Computed values

SrMoS4 in I41/a by PET-OMAD-S (machine-learned potential) (remark: without LO-TO splitting) => highest-frequency Γ mode without LO–TO splitting 490 cm-1
rock-salt BaS in Fm3̄m by DFT (LDA) => volume per atom 31 Å³/atom; vs measured: volume = 32.58 Å³/atom (diffraction)
rhombohedral ordered HgS₀.₅Te₀.₅ in R3m by DFT-PBEsol => volume per atom 30 Å³/atom
B2 AgMg, pressure: 10 GPa by DFT-PBEsol (remark: without LO-TO splitting) => highest-frequency Γ mode without LO–TO splitting 254 cm-1
rock-salt SiC in Fm-3m by PET-MAD-S 1.6 (machine-learned potential) => volume per atom 8 Å³/atom; vs measured: SiC (R3m): volume = 10.36 Å³/atom (diffraction)
tetragonal ordered Al₀.₅Ga₀.₅P in P4̄m2 by PET-OMAD-S (machine-learned potential) => Voigt–Reuss–Hill shear modulus 43.71 GPa, modulus of elasticity (Hill average) 111.0 GPa, max. Γ phonon freq. (computed cell) 426.1 cm-1, energy relative to the composition-weighted average of GaP and AlP in their F4̄3m forms 3.785 meV per atom, Voigt-Reuss-Hill Poisson ratio ν_VRH 0.270, polycrystalline P-wave velocity 6.540 km s⁻¹
Ni3Sc2S2 in R-3m by DFT-PBEsol (remark: without LO-TO splitting) => highest-frequency Γ mode without LO–TO splitting 404 cm-1
α-rhombohedral B, under biaxial strain of -1.6% in the (101̄0) plane by DFT-r2SCAN => direction-averaged hole mass mh (harmonic mean) 0.260 m₀; vs measured: unstrained B (β-rhombohedral, R-3m): hole mass = 1.8 m_e
tetragonal ordered In₀.₅Al₀.₅P in P4̄m2, -0.8% [110] uniaxial strain by DFT-PBEsol => volume per atom 23 Å³/atom
rorisite (CaFCl), under biaxial strain of +3% in the (001) plane by WC => conduction-band effective mass 0.64 m₀
rhombohedral Ti₂CAs in R3̄m by DFT (LDA) => volume per atom 13 Å³/atom
Ag, under biaxial strain of -1.5% in the (001) plane by DFT-r2SCAN (remark: doubtful: the k-mesh, or the interpolation on it, may be too coarse) => ab-plane electron-phonon resistivity at 300 K 1.733 uOhm cm, e-ph resistivity at 300 K (I ∥ c) 1.759 uOhm cm, electron-phonon coupling strength λ 0.138, 300 K electron mean free path 50.30 nm; vs measured: unstrained Ag (Fm-3m): resistivity = 1.61 μΩ cm (bulk), resistivity = 1.59 μΩ cm (bulk), electron–phonon coupling constant = 0.1 (point-contact (transport-like) lambda, free-electron model, point-contact spectroscopy)
tetragonal Al₅AgTa₂ in P4/mmm by DFT-r2SCAN => N(E) within ~0.2 eV of EF 0.532 states/eV per atom
Al2PSb in P3m1 by DFT-PBE => volume per atom 25 Å³/atom
orthorhombic Mo₂WNb in Cmmm by PET-OMAD-S (machine-learned potential) => volume per atom 16 Å³/atom
wurtzite AlP in P6₃mc by DFT-PBEsol => Debye temperature (elastic) 526.5 K; vs measured: AlP (F-43m): Debye temperature = 687 K (300 K)